DFT results

Zn2BeSiAsPSe2 [Pmm2, orthorhombic]; HSE; computed band-gap energy 1.39 eV
zinc-blende ruthenium carbide, spin-unpolarized; r2SCAN+rVV10; computed band-gap energy 0.81 eV
chalcopyrite MgSnAs2 [I-42d]; HSE; computed band-gap energy 1.30 eV
NiV4B4 [Immm, orthorhombic]; r²SCAN; computed band-gap energy 0.00 eV
PdNa6Ge2S8 [P-1, triclinic]; HSE; computed band-gap energy 2.92 eV
ordered PtSe0.5S0.5 [P-4m2, tetragonal]; r²SCAN; computed band-gap energy 0.53 eV
manganese silicon nitride [P4_12_12, tetragonal]; HSE; computed band-gap energy 3.62 eV [measured: MnSiN2 (Pna21): band gap = 3.5 eV (powder, diffuse reflectance)]
ordered CuIn0.5Al0.5Se1.5S0.5 [P1, triclinic]; HSE; computed band-gap energy 1.60 eV
Cd5LiAs3Se [Ibca, orthorhombic]; HSE; computed band-gap energy 0.54 eV
AgCuSc2Te4 [R3m]; HSE; computed band-gap energy 0.99 eV
LuLi3At6 [P312, trigonal]; HSE; computed band-gap energy 3.29 eV
MoSc2C3 [C2/m, monoclinic]; r²SCAN; computed band-gap energy 0.00 eV
Ag2BeSiO4 [Pc]; r²SCAN; computed band-gap energy 1.47 eV
Sn2GeS6 [P-31m, trigonal]; HSE06+D3; computed band-gap energy 2.03 eV
ordered Cd0.5Zn0.5S2 [P2_1/c, monoclinic]; HSEsol; computed band-gap energy 2.29 eV
K2SrCr2O8 [R-3m]; HSE; computed band-gap energy 4.27 eV
KMo2O4 [P-1]; HSE; computed band-gap energy 0.74 eV
BaLa2O4 [Fd-3m]; HSE; computed band-gap energy 4.84 eV
Bi4Pb7Te11Se2 [C2/m, monoclinic]; HSE; computed band-gap energy 1.05 eV
GaZn2Y [Cmcm, orthorhombic]; r²SCAN; computed band-gap energy 0.00 eV
SrThAsP [F-43m]; r2SCAN+rVV10; computed band-gap energy 0.60 eV
barium tritelluride [P-42_1m, tetragonal]; HSE; computed band-gap energy 1.50 eV
RuCa4Si [P4/nmm, tetragonal]; r²SCAN; computed band-gap energy 0.00 eV
Cu2Y2O5 [Pna2_1, orthorhombic]; r2SCAN+U; computed band-gap energy 2.06 eV
magnesium aluminate [P4_122, tetragonal]; DD-RSH-CAM; computed band-gap energy 9.18 eV
Pb3AsF3 [P3m1, trigonal]; rev-vdW-DF2; computed band-gap energy 0.44 eV
ordered Ga0.5Al1.5O3 [Ia-3, cubic]; HSE; computed band-gap energy 6.19 eV [measured: Ga0.5Al1.5O3 (alloy, R-3c): band gap = 7.88 eV (film, XPS energy-loss onset)]
InCsTe2 [C2/c, monoclinic]; DD-r2SCANH with spin-orbit coupling; computed band-gap energy 2.57 eV [measured: InCsTe2 (I4/mcm): band gap = 2.16 eV]
NaLuF4 [P3]; HSE; computed band-gap energy 9.72 eV
Zn2AsI [Pna2_1, orthorhombic]; r²SCAN; computed band-gap energy 1.82 eV
Sn6Tl6MgRb6 [R-3, rhombohedral]; HSE; computed band-gap energy 0.67 eV
Hg2Ag3AsI4 [I-4m2, tetragonal]; HSE; computed band-gap energy 1.18 eV